Simulation summary

BaSiTe3 (C2/m) was studied in GLLB-SC, where its computed minimum direct band gap equals 1.999 eV.
Within DFT-HSE06, indium monobromide (InBr) (Fm-3m) is found to have a computed minimum direct band gap of 1.937 eV. In experiments on InBr (Cmcm), the smallest direct gap is 2.33 eV (2 K, polarised reflection).